Co5Ga (space group C2/m) was studied in PBEsol+DMFT, where its theoretical electronic band gap equals 0.00 eV.
The (010) surface of CoPuC2 (space group No. 38) (t_film = 11.2 Å) was studied in GGA-PBEsol (remark: doubtful), where its theoretical electronic band gap equals 0.00 eV.
zincblende beryllium selenide (space group No. 216) was studied in revM11, where its theoretical electronic band gap equals 7.99 eV. As measured, BeSe (F-43m) has a band gap of 4.2 eV.
Within LDA, the (010) surface of disodium peroxide (space group No. 71) (t_film = 9.7 Å) is found to have a theoretical electronic band gap of 1.47 eV.
The (001) surface of Hf2MgS4 (space group No. 12) (t_film = 11.0 Å) was studied in BLYP, where its theoretical electronic band gap equals 0.00 eV.
Li5Cu (space group Amm2) was studied in HISS (remark: doubtful: it relaxed to a cell whose proportions differ from the given one's by over 8%), where its theoretical electronic band gap equals 0.00 eV.
Lu8C3N (space group R-3m) was studied in r2SCAN+SOC, where its theoretical electronic band gap equals 0.00 eV.
Within GGA-PBEsol, the (110) surface of half-Heusler RuVSb (space group No. 216) (t_film = 12.7 Å) is found to have a theoretical electronic band gap of 0.00 eV.
Within HSE, a (100) film of Ag3Sn (about 9 Å thick ({11-20} on the underlying hexagonal axes), with Cu for the outermost Ag) is found to have a theoretical electronic band gap of 0.00 eV.
Within LDA, the (101) surface of ZnSr4Ba (space group No. 123) (t_film = 11.6 Å) is found to have a theoretical electronic band gap of 0.00 eV.
The (100) surface of InAl2Sb3 (space group C2) (20.0 Å film) was studied in HSE12, where its theoretical electronic band gap equals 1.47 eV.
Within r²SCAN, TaNbPd10Ag4 (space group Cmmm) is found to have a theoretical electronic band gap of 0.00 eV.
Within HSE, Ti2CeO6 (space group No. 162) is found to have a theoretical electronic band gap of 3.44 eV. As measured, Ti2CeO6 (C2/m) has a band gap of 2.7 eV.
Rh2Ni3 (space group R-3m) was studied in GGA-PBEsol, where its theoretical electronic band gap equals 0.00 eV.
Within HSE, SnGe2C3Si2 (space group No. 1) is found to have a theoretical electronic band gap of 0.62 eV.
The (100) surface of SnAg3Ba (space group No. 107) (t_film = 7.4 Å) was studied in mTASK, where its theoretical electronic band gap equals 0.00 eV.
Within HLE17, Ba3CaTe4 (space group Cmmm) is found to have a theoretical electronic band gap of 2.38 eV.
Within HSE, a (010) film of Cu2SiS3 (about 11 Å thick (on the ordered crystal's own axes)) is found to have a theoretical electronic band gap of 1.25 eV.
Within HSE, the (110) surface of AlPtLi2 (space group No. 216) (t_film = 6.4 Å) is found to have a theoretical electronic band gap of 0.00 eV.
Within HSE, the (11-20) surface of Bi2La3S (space group No. 164) (t_film = 8.9 Å) is found to have a theoretical electronic band gap of 0.00 eV.
Within HSE03, the (100) surface of ZnPd6Si (space group No. 139) (t_film = 4.0 Å) is found to have a theoretical electronic band gap of 0.00 eV.
CuClI (space group No. 12) was studied in LDA, where its theoretical electronic band gap equals 0.00 eV.
Within HSE, melilite-type CdSr2Ge2OS6 is found to have a theoretical electronic band gap of 3.59 eV. As measured, it has a band gap of 2.95 eV (optical).
Within HSE, the (101) surface of AuLaO (space group No. 129) (t_film = 10.6 Å) is found to have a theoretical electronic band gap of 0.92 eV.
Ga2Fe3Ge4 (space group No. 63) was studied in HSE, where its theoretical electronic band gap equals 0.00 eV.
The (11-20) surface of InAuHf (space group No. 187) (t_film = 11.7 Å) was studied in GGA-PBEsol, where its theoretical electronic band gap equals 0.00 eV.
The (110) surface of AuRhMg2 (space group No. 123) (t_film = 6.9 Å) was studied in HISS+SOC, where its theoretical electronic band gap equals 0.00 eV.
Within HSE, the (11-20) surface of NbCaO3 (space group No. 161) (t_film = 5.6 Å) is found to have a theoretical electronic band gap of 0.00 eV.
Within vdW-DF3-opt2, the (010) surface of Ca2Sr3Ba4 (space group No. 12) (t_film = 10.0 Å) is found to have a theoretical electronic band gap of 0.00 eV.
Within HSEsol+SOC, GaSc3O (space group No. 63) is found to have a theoretical electronic band gap of 0.00 eV.
Within GGA-PBEsol, the (11-20) surface of ordered Sc2In0.5Al0.5 (space group No. 187) (t_film = 4.9 Å) is found to have a theoretical electronic band gap of 0.00 eV.
Within HSE, BiAu (space group No. 194) is found to have a theoretical electronic band gap of 0.00 eV.